DFT results

Compound & Symmetry & System & Method & Remark & Result & observed \\
\hline
Mo2BC & Cmcm & - & rVV10 & - & B0 305 GPa & - \\
Nb2Cs3AsSe11 & No. 9 & - & vdW-DF-cx & - & formation enthalpy -0.77 eV/atom & - \\
CrF2 & P21/c & - & GGA-PBE & - & formation enthalpy -2.22 eV/atom & formation enthalpy = -181 kcal/mol (single crystal, 298 K) \\
palladium(II) iodate & No. 61 & - & GGA-PBEsol & - & volume per atom 14.4 Å^3/atom & volume = 14.76 Å³/atom (293 K, diffraction) \\
yttrium vanadate & No. 141 & - & HSE & without LO-TO splitting & highest optical phonon frequency at Γ 938 cm^-1 & highest zone-centre phonon = 891.1 cm⁻¹ (Raman) \\
hcp Tm & P63/mmc & - & BLYP & - & vL 3.01 km s⁻¹; transverse sound speed cT 1.77 km s⁻¹; T_Debye 186 K & longitudinal speed of sound = 3.02 km/s, transverse speed of sound = 1.809 km/s (293 K), Debye temperature = 200 K (low-temperature limit) \\
russellite BWO & - & - & PBE+U & - & volume per atom 14.6 Å^3/atom & volume = 13.55 Å³/atom (diffraction) \\
rocksalt lead(II) telluride & - & at the r2SCAN+rVV10 geometry & QSGW with the vertex & - & calculated minimum direct energy gap 1.21 eV & smallest direct gap = 0.32 eV (rocksalt, 300 K) \\
NaBO2 & R-3c & - & r²SCAN & - & formation enthalpy -2.44 eV/atom & formation enthalpy = -231.7 kcal/mol \\
TbN & Fm-3m & - & r2SCANh & - & formation enthalpy -1.94 eV/atom & formation enthalpy = -332 kJ/mol (rock salt) \\
A15 vanadium-gallium & - & - & BEEF-vdW & - & formation enthalpy -0.16 eV/atom & - \\
MoPt2-type Pt2V & - & - & BEEF-vdW & - & site-resolved spin magnetic moment of V 0.00 μB & - \\
AlB2-type TiB2 & P6/mmm & - & r2SCAN+D4 & - & volume per atom 8.4 Å^3/atom & volume = 8.59 Å³/atom (diffraction) \\
layered perovskite Sr2RuO4 & I4/mmm & - & optB88-vdW & - & volume per atom 13.8 Å^3/atom & volume = 13.56 Å³/atom (diffraction) \\
kyawthuite (bismuth antimonate) & - & - & r2SCANh & - & formation enthalpy -1.50 eV/atom & - \\
otavite (cadmium(II) carbonate) & No. 167 & - & BEEF-vdW & - & volume per atom 12.2 Å^3/atom & volume = 11.39 Å³/atom (diffraction) \\
La3S4 & No. 220 & - & optB88-vdW & - & second-order elastic constant C33 122 GPa; second-order elastic constant C44 31.1 GPa; second-order elastic constant C66 31.1 GPa & - \\
sphalerite (zinc(II) sulfide) & - & - & GGA-PBE & - & G_iso 33.3 GPa; orientation-averaged Young's modulus 86.1 GPa; polycrystalline Poisson's ratio ν 0.293; second-order elastic constant C11 96.8 GPa; second-order elastic constant C12 55.7 GPa; second-order elastic constant C13 55.7 GPa & shear modulus = 31.5 GPa (295 K, Voigt-Reuss-Hill average of measured elastic constants), Young's modulus = 75 GPa (zincblende), Poisson's ratio = 0.29 (sphalerite, CVD material), C11 = 104.6 GPa (zincblende, 300 K), C12 = 65.34 GPa (cubic, single crystal, 298 K) \\
Pd3Gd & No. 221 & - & RPBE & - & formation enthalpy -0.83 eV/atom & formation enthalpy = -319 kJ/mol (powder, direct synthesis calorimetry) \\
α-Sr3(PO4)2 & R-3m & - & revPBE & - & G_iso 27.8 GPa; orientation-averaged Young's modulus 73.3 GPa; polycrystalline Poisson's ratio ν 0.320; second-order elastic constant C11 115 GPa; second-order elastic constant C12 56.5 GPa; second-order elastic constant C13 34.6 GPa & - \\
paraelectric antimony sulfide iodide & No. 62 & - & r²SCAN & - & atomisation energy per atom 2.62 eV/atom & - \\
BiTl2P2S7 & No. 15 & - & HSE & - & formation enthalpy -0.43 eV/atom & - \\
monoclinic lanthanum orthophosphate & - & - & r²SCAN & - & static dielectric constant κ 12.2 & static permittivity = 11.1 (ceramic, at microwave frequency) \\
scheelite-type BaWO4 & I41/a & - & vdW-DF2, under hydrostatic pressure & - & B0 58 GPa & bulk modulus = 52 GPa (scheelite, 300 K, powder x-ray diffraction under pressure) \\